Task: estimate the PBEsol result for Bi3As5Te6 (Pm) (+2% biaxial strain in the (001) plane, other dimensions held).
Answer: strain energy 7.942 meV per atom and average in-plane normal stress (+ tensile, − compressive) 2.164 GPa

Task: estimate the r2SCAN+D3(BJ) result for triclinic C₁₆H₁₄IN₃Te₂ (P1) (remark: doubtful).
Answer: harmonic mean of the directional hole effective masses 2.550 m_0

Task: estimate the M11 result for cubic Ag₂Se (Pn3̄m).
Answer: computed smallest valence-to-conduction band gap at the same k-point 7.530 eV
Experimentally, Ag2Se (P212121) has a band gap of 0.2 eV (polycrystal).

Task: estimate the HSE06 result for MoMnIrGe (F-43m) (remark: doubtful).
Answer: magnetic moment 0.51 μ_B/atom

Q: What does r2SCAN give for monoclinic MgCd₃Hg₂Te₆ (C2)?
A: The average volume per atom is 35.1 Å³ per atom.

Q: What does TPSS give for tetragonal ScTiPd₆ (P4/mmm) (-2% biaxial strain parallel to (001)) (remark: doubtful)?
A: The density of states N(E) averaged over approximately EF ± 0.2 eV is 0.429 states/eV per atom.

Q: What does PBEsol give for double perovskite Ba2MnMoO6 (Fm-3m) (remark: doubtful)?
A: The polycrystalline longitudinal sound velocity is 5.285 km/s, the vt (polycrystal) is 2.967 km/s and the θD^el is 420.8 K.

Q: What does PET-MAD-S 1.6 (machine-learned potential) give for monoclinic Ga₃AlN₃P (Pm)?
A: The θD^el is 575.4 K.

Q: What does r2SCAN give for BaCoNi3O8 (R-3m)?
A: The density of states N(E) averaged over approximately EF ± 0.4 eV is 0.400 states/eV per atom, the spin polarization near the Fermi level is 91.13 % and the maximum atom-resolved spin moment is 0.376 Bohr magnetons.

Q: What does Stillinger-Weber (force field) give for monoclinic ordered CdS₀.₇₅Se₀.₂₅ (Pc)?
A: The energy per atom referenced to the Pmn21 atomic arrangement is 1.036 meV per atom.

Q: What does PBEsol give for tetragonal Na₂H₄AlO₄Cl (P4/nmm)?
A: The a-axis lattice constant is 7.549 Å, the c is 4.947 Å, the theoretical density is 2.079 g cm⁻³ and the average nearest-neighbour interatomic distance is 1.389 Å.
Experiment gives it a = 7.541, c = 5.059 Å (single crystal, single-crystal X-ray diffraction).

Task: estimate the HSE06 result for monoclinic HfAl₂F₈ (C2/m) (+1% biaxial strain parallel to (010)) (remark: doubtful).
Answer: CBM effective mass 5.37 m_0

Task: estimate the r2SCAN result for rhombohedral Sc₅C (R3̄m) (+1.5% [112̄0]/[11̄00] shear strain).
Answer: average nearest-neighbour interatomic distance 2.772 Å, shortest center-to-vertex distance in the C coordination polyhedron 2.271 Å and longest center-to-vertex distance in the C coordination polyhedron 2.286 Å

Task: estimate the MACE-MPA-0 (machine-learned potential) result for tetragonal Mn₂Co₄SiGe (P4/mmm).
Answer: lowest optical phonon frequency at Γ (imaginary shown as negative) 137.4 cm^-1

Task: estimate the PBEsol result for cubic MnRhCoGe (F4̄3m).
Answer: magnetic moment 1.25 μ_B/atom
Measurements on MnRhCoGe (F-43m) find a saturation moment per atom of 1.225 μB (LiMgPdSn-type (Y-type) cubic Heusler, 5 K, vibrating sample magnetometry up to 50 kOe).

Q: What does PBEsol give for hexagonal CoGaO₃ (P6₃/mmc)?
A: The strong-absorption edge at α = 10 × 10⁴ cm⁻¹ is 1.157 eV, the reflectance (589 nm) is 26.14 %, the refractive index at 589 nm is 2.691, the imaginary refractive index (589 nm) is 0.975, the refractive index at 193 nm is 1.175 and the imaginary refractive index (193 nm) is 1.141.

Task: estimate the MN15-L result for trigonal Hf₃SSeTe₄ (P3m1) (at a pressure of 8 GPa).
Answer: density of states N(E) averaged over approximately EF ± 0.2 eV 0.247 states/eV per atom

Q: What does MACE-MPA-0 (machine-learned potential) give for tetragonal LiAgAl₂Se₄ (I4̄) (remark: without LO-TO splitting)?
A: The maximum zone-center phonon frequency (no LO-TO splitting) is 343 cm^-1.

Q: What does PBEsol give for tetragonal CaMnIrGe₂ (I4̄m2)?
A: The average volume per atom is 17.2 Å³ per atom.

Q: What does rVV10 give for triclinic C₁₀H₂₀MgO₁₂ (P1̄) (at a pressure of 1 GPa)?
A: The average volume per atom is 8.2 Å³ per atom.
Measurements on C10H20MgO12 (P-1) at ambient pressure find a volume of 8.84 Å³/atom (296 K, diffraction).

Q: What does EV93 give for trigonal K₂BaMnV₂O₈ (P3̄m1)?
A: The maximum atom-resolved spin moment is 4.420 Bohr magnetons.

Task: estimate the HSE06 result for tetragonal In₅Sn₃ (P4/mmm) (remark: doubtful: it relaxed to a cell whose proportions differ from the given one's by over 8%).
Answer: computed band gap 0.00 eV

Task: estimate the r2SCAN result for Sc4AsTeSeS (P2/m).
Answer: a-axis lattice constant 6.711 Å, b lattice parameter 3.867 Å, c 6.822 Å, theoretical density 4.897 g cm⁻³ and average nearest-neighbour interatomic distance 2.669 Å

Q: What does PET-OMAD-S (machine-learned potential) give for hexagonal Sc₆PtTe₂ (P6̄2m)?
A: The C44 is 57.49 GPa, the isotropic Poisson ratio (VRH) is 0.285, the polycrystalline longitudinal sound velocity is 4.573 km/s, the vt (polycrystal) is 2.506 km/s and the θD^el is 299.4 K.